DFT results

double perovskite Ba2ScTaO6 (space group Fm-3m) was studied in DFT-r2SCAN, where its calculated minimum direct band gap with spin-orbit coupling equals 3.56 eV. Experiment gives it a band gap of 4.66 eV (powder, diffuse reflectance).